Benchmark for C2H12Br4HgN2O (P21/m)

### Volume
| source | value | notes |
|---|---|---|
| r2SCAN+rVV10 | 12.84 Å³/atom | calculated |
| lab | 13.15 Å³/atom | 100 K, diffraction |